DFT results

| Formula | Symmetry | System | Theory | Remark | Calculated Eg^dir [eV] | measured |
|---|---|---|---|---|---|---|
| 2H-SiC | P63mc | (10-10) surface, 8.0 Å film, hydrogen-capped | HSE06@PBE | - | 4.183 | bulk SiC (3C, F-43m): smallest direct gap = 6.0 eV (298 K) |
| FePSe3 | #148 | freestanding sheet, 1 layer | LDA | doubtful | 0.280 | bulk FePSe3 (rhombohedral, R-3): optical gap = 1.3 eV |
| Si3N4 | - | (0001) film, about 7 Å thick, with As for the outermost N | PW91 | - | 1.270 | - |
| (10-10)-oriented hexagonal lithium iodide surface | - | 11.9 Å film | TPSS | - | 4.712 | LiI (P63mc): optical gap = 6.12 eV (film, exciton spectrum) |
| dithallium oxide | #166 | - | HSE06 | - | 1.159 | - |
| (1 0 0)-oriented scandium(III) phosphate surface | #82 | 11.4 Å film | PBE0 | - | 5.160 | - |
| wurtzite beryllium monoxide | #186 | - | r2SCAN | - | 8.521 | band gap = 10.6 eV (wurtzite) |
| InN3Sc2 | #12 | - | PBE | - | 1.469 | - |
| HCdOCl | P63mc | (11-20) surface, 9.1 Å film | HSE06@PBE | - | 4.459 | - |
| (0 1 0)-oriented Ge3SSeTe surface | #8 | 8.0 Å film | PBE | - | 0.938 | - |
| MoSTe | #164 | freestanding sheet, 2 layers | optB86b-vdW | - | 1.413 | - |
| rutile SnO2 | P42/mnm | (100) surface, 4.8 Å film | LDA | - | 1.893 | bulk SnO2 (rutile, P42/mnm): band gap = 3.7 eV |
| ordered Cd0.5Hg0.5S | #156 | - | HSE06@PBE | - | 1.143 | - |
| GaIn5Se6 | #8 | - | HSE06@PBE | - | 1.065 | - |
| ZnSiN2 | P3m1 | - | HSEsol | - | 2.059 | - |
| AlN | F-43m | (110) surface, 13.8 Å film | r2SCAN | - | 3.446 | AlN (F-43m): smallest direct gap = 5.93 eV (film, spectroscopic ellipsometry) |
| (11-20)-oriented ordered CdS0.5Se0.5 surface | #156 | 4.2 Å film | HSE06 | - | 3.218 | - |
| (0 1 0)-oriented O5TaV surface | #11 | 9.4 Å film | HSE06 | - | 2.670 | - |
| HfS3TeZr | #8 | freestanding sheet, 2 layers | r²SCAN+D3(BJ) | doubtful: the gap is so narrow that the bands may be crossed or inverted | 0.246 | - |
| ordered Sb2S1.5Te1.5 | #8 | - | PBE+D3(BJ) | - | 0.266 | - |
| MoS3TeW | #31 | - | vdW-DF2 | - | 1.320 | - |
| Ge2SeSnTe2 | #156 | - | rSCAN | - | 0.441 | - |
| (1 0 0)-oriented ORbTl surface | #129 | 5.1 Å film | PBE | - | 1.517 | - |
| (11-20)-oriented Cd2S4SeZn3 surface | #160 | 7.9 Å film | HSE06 | - | 2.998 | - |